Calculations on NaAg2Cl3 (space group Immm) with SevenNet-l3i5 (machine-learned potential) yield a volume of 24.5 Å³ per atom.
With PET-OMAD-S (machine-learned potential), we obtain for Mg2Y2LuIn (space group P-3m1) (-1.5% biaxial strain in the (0001) plane) (remark: without LO-TO splitting) a highest zone-center phonon frequency of 227 cm⁻¹.
With PBEsol, we obtain for Ti2N2O (space group I4/mmm) (remark: without LO-TO splitting) a highest zone-center phonon frequency of 772 cm⁻¹.
As measured, unstrained MnNi3 (ordered fcc, Pm-3m) has a band gap of 0 eV (metallic, no gap). With HSE06, we obtain for Cu3Au-type MnNi3 ((001) biaxial strain, ε_∥ = +1.6%, ε_⊥ = 0) a calculated band gap of 0.00 eV.
With MACE-MPA-0 (machine-learned potential), we obtain for BIn2NP2 (space group Cm) (uniaxial strain ∥ [001]: -2.25%) an energy relative to the unstrained cell of 1.240 meV/atom and a uniaxial stress, positive in tension of -0.984 GPa.
As measured, PdSn2 (I41/acd) has a band gap of 0 eV (a metal, no gap). Calculations on PdSn2 (space group Pnnm) with HISS+SOC yield a calculated band gap of 0.00 eV.
With PBEsol, we obtain for Al5Mo3 (space group Fmm2) (remark: doubtful: it relaxed to a cell whose proportions differ from the given one's by over 8%) a bulk modulus of 156 GPa.
With LDA, we obtain for HgTe5Zn4 (space group I-4m2) a calculated smallest direct gap of 0.453 eV.
With r²SCAN, we obtain for Al3InP3Sb (space group Amm2) (in the unit cell of GaAl3P3Sb) a lowest optical phonon at the zone centre (negative if imaginary) of 10.86 cm⁻¹.
Calculations on Rb2AgRhH6 (space group P-3m1) (-3% biaxial strain in the (0001) plane) with PET-MAD-S 1.6 (machine-learned potential) yield an energy relative to the unstrained cell of 4.929 meV/atom and a mean in-plane stress, positive in tension of -1.705 GPa.
With HSE06, we obtain for C6NbSi5 (space group P3m1) a volume of 10.9 Å³ per atom.
With r²SCAN, we obtain for O3TiZn (space group P-1) ((001) plane strained biaxially by +2%) a volume of 14.4 Å³ per atom.
Calculations on Ba3S2Se4Sr3 (space group Cm) with PBEsol (remark: doubtful) yield a mean electron effective mass of 0.40 electron masses.
Calculations on Fr2AgGaF6 (space group Fm-3m) with mTASK yield a calculated band gap of 5.01 eV.
Calculations on As2CaMn2 (space group P-3m1) ((0001) plane strained biaxially by +3%) with HISS (remark: not the ground state) yield a volume of 24.1 Å³ per atom.
With PET-MAD-S 1.6+D3(BJ) (machine-learned potential), we obtain for ZnSbInS4 (space group Imma) a volume of 22.2 Å³ per atom.
Calculations on Cu2InGaO4 (space group Pnnm) with PET-MAD-S 1.6+D3(BJ) (machine-learned potential) yield a bulk modulus of 154 GPa.
Calculations on AuNiTaTi (space group P4mm) with optB88-vdW yield a formation energy of -0.35 eV per atom.
Calculations on Sc2HfN (space group Immm) with PBEsol yield a formation energy of -0.99 eV per atom.
With HSE06, we obtain for Cd4HgS4Te (space group Imm2) (+2% biaxial strain in the (001) plane, other dimensions held) a mean distance to the nearest neighbour of 2.624 Å, a shortest distance from S to its first shell of neighbours of 2.595 Å and a longest distance from S to its first shell of neighbours of 2.613 Å.
With HSE06, we obtain for CoPtSe4 (space group P2/m) (-3% uniaxial strain along [010]) a calculated band gap of 0.00 eV.
With optB86b-vdW, we obtain for InMn (space group P6/mmm) (uniaxial strain ∥ [11-20]: -2%) a net magnetic moment of 1.51 μB per atom.
With r²SCAN, we obtain for Cs2KLa3Se5Te (space group Cm) a density of 4.702 g/cm³, a mean distance to the nearest neighbour of 3.167 Å, a lattice constant a of 7.834 Å, a lattice constant b of 13.57 Å, a lattice constant c of 8.633 Å and a β of the conventional cell of 106.8 °.
Calculations on BaSSeSn (space group Pmm2) with B3LYP yield a calculated smallest direct gap of 1.343 eV.
With PBEsol, we obtain for PbSi2CGe2 (space group P3m1) a density of states within about 0.2 eV of the Fermi level of 0.060 states/eV per atom, a shear modulus (Hill average) of 51.58 GPa, a Young's modulus (Hill average) of 127.4 GPa, an elastic constant C11 of 159.4 GPa, an elastic constant C12 of 47.94 GPa and an elastic constant C13 of 32.30 GPa.
With LDA, we obtain for AgAl2AsSe2 (space group I-4m2) a calculated smallest direct gap of 0.719 eV.
With HSE06, we obtain for Ti4N3 (space group Cmmm) a volume of 10.5 Å³ per atom.
Calculations on InLu2S (space group R-3m) with r2SCAN+rVV10 yield a volume of 22.7 Å³ per atom.
Calculations on AsCaMgPSr (space group Cmc2_1) with HSE06 yield a calculated smallest direct gap of 2.034 eV.
With r²SCAN, we obtain for S2Se2Sn5Te (space group R3m) (remark: doubtful: the gap is so narrow that the bands may be inverted) a mean electron effective mass of 0.15 electron masses.
Calculations on AlGaN4Sc2 (space group C2/m) ((001) biaxial strain, ε_∥ = +2.4%, ε_⊥ = 0) with HSE06 yield a calculated smallest direct gap of 2.705 eV.
Calculations on Be4Se3Te (space group Amm2) with r²SCAN yield a density of 4.289 g/cm³, a mean distance to the nearest neighbour of 2.254 Å, a lattice constant a of 3.757 Å, a lattice constant b of 8.957 Å, a lattice constant c of 9.216 Å and a mean distance from the Te site to its 4 nearest neighbours of 2.396 Å.